Calculated properties

crystal & space group & case & functional & remark & result & measured \\
\hline
Bi$_{2}$Sb$_{2}$Se$_{3}$Te$_{3}$ & Pm, monoclinic & - & PET-MAD-S 1.6+D3(BJ) (machine-learned potential) & - & G$_{VRH}$ 16.76 GPa; VRH-averaged elastic modulus E 42.40 GPa; Poisson's ratio ν$_{H}$ in the Hill approximation 0.265; polycrystalline longitudinal sound velocity 2.762 km/s; transverse sound velocity v$_{t}$ of the polycrystalline aggregate 1.561 km/s; elastic Debye temperature θ$_{D}$ 164.7 K & - \\
LuO$_{6}$Pb$_{2}$Ta & P4/mmm, tetragonal & - & CHGNet 0.3.0 (machine-learned potential) & without LO-TO splitting & highest optical phonon frequency at Γ 764 cm⁻¹ & - \\
GeN$_{8}$Si$_{5}$ & Pm, monoclinic & - & LDA & - & calculated electronic band gap 3.97 eV & - \\
S$_{3}$SeTe$_{2}$Zn$_{6}$ & P3m1, trigonal & - & PET-OMat-S (machine-learned potential) & without LO-TO splitting & highest optical phonon frequency at Γ 312 cm⁻¹ & - \\
Hg$_{2}$SeTe & P3m1, trigonal & - & PET-OMat-S (machine-learned potential) & - & formation energy per atom -0.16 eV per atom & - \\
W3MoTe8 & Pm & at 2 GPa & PBE+D3(BJ) & - & distance from Te to its farthest first-shell neighbor 2.800 Å; ΔV/V$_{0}$ -3.627 % & - \\
wurtzite cadmium(II) sulfide & P6$_{3}$mc, hexagonal & - & SevenNet-l3i5+D3(BJ) (machine-learned potential) & - & G$_{VRH}$ 12.65 GPa; VRH-averaged elastic modulus E 35.39 GPa; elastic tensor component C$_{11}$ 75.39 GPa; elastic tensor component C$_{12}$ 52.38 GPa; elastic tensor component C$_{13}$ 45.26 GPa; elastic tensor component C$_{33}$ 88.66 GPa & shear modulus = 15 GPa (hexagonal, polycrystal, 293 K), Young's modulus = 45 GPa, C11 = 84.31 GPa (B4 (α-ZnS type), 300 K), C12 = 52.1 GPa (hexagonal (6mm), single crystal), C13 = 47.3 GPa (greenockite, single crystal, 298 K), C33 = 93.8 GPa \\
NiPtSi$_{2}$ & P2$_{1}$, monoclinic & - & TPSS & - & volume 13.5 A^3/atom & - \\
Al$_{3}$N$_{4}$Y & Pm$\bar{3}$m, cubic & - & WC & - & volume 10.4 A^3/atom & - \\
Hf$_{3}$S$_{4}$Se$_{2}$ & P$\bar{3}$m1, trigonal & - & PBE+D3(BJ) & - & calculated minimum direct band gap 1.327 eV & - \\
Cd2Ta2O7 & Fd-3m & - & GGA-PBE & - & volume 13.2 A^3/atom & volume = 12.71 Å³/atom (diffraction) \\
Mg$_{4}$SSe$_{3}$ & Pm, monoclinic & - & SevenNet-0 (machine-learned potential) & - & formation energy per atom -1.29 eV per atom & - \\
Ge$_{3}$N$_{8}$Si$_{3}$ & Pm, monoclinic & under biaxial strain of +2.4% in the (100) plane & GGA-PBE & - & calculated electronic band gap 2.61 eV & - \\
Na$_{2}$S$_{4}$SnSr & I$\bar{4}$2m, tetragonal & - & PET-MAD-S 1.6 (machine-learned potential) & - & min. optical phonon freq. at Γ (imag. as negative) 32.03 cm⁻¹ & - \\
Ge$_{3}$SiZr$_{4}$ & Pmm2, orthorhombic & - & GGA-PBE & - & formation energy per atom -0.56 eV per atom & - \\
In2GaAlO6 & R3 & -4.5% biaxial strain in the (0001) plane & LDA & - & calculated electronic band gap 2.35 eV & - \\
Cd$_{2}$O$_{4}$Ti & Pbam, orthorhombic & - & SevenNet-l3i5 (machine-learned potential) & - & bulk modulus K 146 GPa & - \\
antimony(III) selenide & Pnma, orthorhombic & +0.75% [010] uniaxial strain & PBE+D3(BJ) & - & lattice parameter along the a axis 11.65 Å; unit-cell parameter b 4.019 Å; unit cell dimension c 11.28 Å; ρ 6.042 g/cm³; mean distance to the closest neighbouring atom 2.693 Å; minimum first-shell distance around Sb 2.641 Å & Sb2Se3 (orthorhombic, Pnma): a = 11.741, b = 3.962, c = 11.585 Å (40 K, Pnma setting, powder XRD, on the paper's own axes); unstrained Sb2Se3 (orthorhombic, Pnma): density = 5.81 g/cm³ \\
MoReS4 & - & sheet, +0.5% uniaxial strain along a shortest lattice vector & GGA-PBEsol & - & lattice parameter along the a axis 3.099 Å; unit-cell parameter b 5.454 Å; mean distance to the closest neighbouring atom 2.377 Å; thickness between the outermost atoms 3.282 Å; minimum first-shell distance around Re 2.360 Å; distance from Re to its farthest first-shell neighbor 2.395 Å & - \\
MnFe2Ga & I4/mmm & - & rVV10 & doubtful: it includes the strain energy of another functional's geometry & formation energy per atom -0.07 eV per atom & - \\
CaO$_{6}$Sn$_{2}$Sr & Pmma, orthorhombic & ordered, space group Pmma, 67% unlike pairs & HSE & doubtful: it includes the strain energy of another functional's geometry & ΔE relative to the Imm2 configuration 4.378 meV/atom & - \\
HfNb$_{2}$O$_{9}$Pb$_{3}$ & Cmmm, orthorhombic & under biaxial strain of +2% in the (100) plane & LDA (VWN) & - & density of states N(E) averaged over approximately E$_{F}$ ± 0.4 eV 0.310 states/eV per atom & - \\
CdSSeSn & Pmm2, orthorhombic & - & mBJ & - & electron effective mass 0.54 m_0 & - \\
SeTe$_{2}$Zn$_{3}$ & P6$_{3}$mc, hexagonal & - & Stillinger-Weber (force field) & - & G$_{VRH}$ 28.31 GPa; VRH-averaged elastic modulus E 74.78 GPa; elastic tensor component C$_{11}$ 113.5 GPa; elastic tensor component C$_{12}$ 55.28 GPa; elastic tensor component C$_{13}$ 45.34 GPa; elastic tensor component C$_{33}$ 107.5 GPa & - \\
InN$_{4}$Sc$_{3}$ & C2/c, monoclinic & - & GGA-PBE & - & relative energy taking the C2/m atomic ordering with 42% unlike-species pairs as zero -0.401 meV/atom & - \\
CuNi & P$\bar{6}$m2, hexagonal & - & GGA-PBE & doubtful & density of states N(E) averaged over approximately E$_{F}$ ± 0.2 eV 1.241 states/eV per atom & - \\
AuBiSr & P6$_{3}$/mmc, hexagonal & - & GGA-PBE & - & ρ 8.872 g/cm³; mean distance to the closest neighbouring atom 3.084 Å; lattice parameter along the a axis 4.897 Å; unit cell dimension c 8.896 Å; mean distance between the gold site and the 3 closest atoms 2.827 Å & a = 4.792, c = 8.674 Å (295 K, X-ray diffraction) \\
C$_{4}$GePb$_{5}$ & R3m, rhombohedral & - & GGA-PBEsol & - & ρ 9.296 g/cm³; mean distance to the closest neighbouring atom 2.330 Å; lattice parameter along the a axis 3.819 Å; unit cell dimension c 49.09 Å; average Pb-site bond length (first coordination sphere) 2.314 Å & - \\
Al$_{3}$LuO$_{6}$ & R3, rhombohedral & - & PBE+D3 & - & calculated minimum direct band gap 4.966 eV & - \\
HgBiO2 & P4mm & at 2 GPa & r²SCAN & - & density of states N(E) averaged over approximately E$_{F}$ ± 0.2 eV 1.003 states/eV per atom; average v$_{F}$ 1.611 10⁵ m/s & - \\
cubic perovskite barium titanium oxide & - & - & r²SCAN & - & Poisson's ratio ν$_{H}$ in the Hill approximation 0.230; polycrystalline longitudinal sound velocity 7.472 km/s; transverse sound velocity v$_{t}$ of the polycrystalline aggregate 4.422 km/s; elastic Debye temperature θ$_{D}$ 624.4 K & BaTiO3 (P4mm): Poisson's ratio = 0.34 (ceramic, 298 K, about 99% dense, ultrasonic), longitudinal speed of sound = 5.65 km/s (293 K, sample density 5.5 g/cm3), transverse speed of sound = 3.16 km/s (ceramic, poled, 90° cut to poling axis) \\
rock-salt TiC & Fm-3m & +1% uniaxial strain along [001] & GGA-PBE & - & min. optical phonon freq. at Γ (imag. as negative) 490.3 cm⁻¹ & - \\